Computed values

Mg3GeS4 (Cmmm)
functional: r²SCAN+rVV10
volume: 18.2 Å³ per atom

Zn$_{2}$Ba$_{3}$As$_{4}$ (C2/m)
functional: DFT-r2SCAN
volume: 28.1 Å³ per atom
expt.: volume 28.08 Å³/atom (296 K, diffraction)